Task: estimate the GGA-PBE result for tetragonal Fe2Ni intermetallic in I4/mmm ((001) biaxial strain, ε = +0.8%).
Answer: volume 11.5 Å³/atom

Task: estimate the GFN1-xTB (tight binding) result for AlB5As6 in Amm2.
Answer: lowest optical phonon at the zone centre (negative if imaginary) -270.5 cm⁻¹

Task: estimate the LDA result for trigonal MoHfCP in P3m1.
Answer: volume 13.2 Å³/atom

Q: What does PBE0@PBE give for tetragonal InPS4 in I-4 (+3% [001] uniaxial strain, lateral dimensions fixed)?
A: The theoretical band gap is 4.12 eV.
Experiment gives unstrained InPS4 (I-4) a band gap of 3.44 eV.

Q: What does GGA-PBEsol give for tetragonal niobium diphosphide (NbP2) in I4/mmm (cell parameters taken from NbAs2)?
A: The theoretical band gap is 0.00 eV.

Q: What does GGA-PBEsol give for antiperovskite Ca3SnO in Pm-3m?
A: The volume is 21.8 Å³/atom.
Measurements on it find a volume of 22.59 Å³/atom (diffraction).

Q: What does MS2 give for orthorhombic NbReSn2S8 (niobium rhenium tin sulfide) in Pmm2?
A: The density of states within about 0.4 eV of the Fermi level is 0.304 states/eV per atom.

Q: What does PBE+D3(BJ) give for monoclinic W3NbS7Se in Pm (-2% uniaxial strain parallel to [100])?
A: The longest distance from Se to its first shell of neighbours is 2.535 Å and the mean transverse strain is 0.341 %.

Task: estimate the rVV10 result for monoclinic arsenic triselenide (As2Se3) in C2/m (cell parameters taken from As2Te3).
Answer: lowest optical phonon at the zone centre (negative if imaginary) -51.12 cm⁻¹

Q: What does PET-OMat-S (machine-learned potential) give for dhcp palladium in P63/mmc ((0001) biaxial strain, ε = +3%)?
A: The lowest optical phonon at the zone centre (negative if imaginary) is 60.07 cm⁻¹.

Task: estimate the WC result for orthorhombic KLaHf2O6 (potassium lanthanum hafnium oxide) in Amm2.
Answer: mean electron mass 0.57 m_e

Task: estimate the r²SCAN+D3(BJ) result for ZrBr3 in P63/mcm (+0.8% biaxial strain in the (11-20) plane).
Answer: strain normal to the (11-20) plane -0.344 %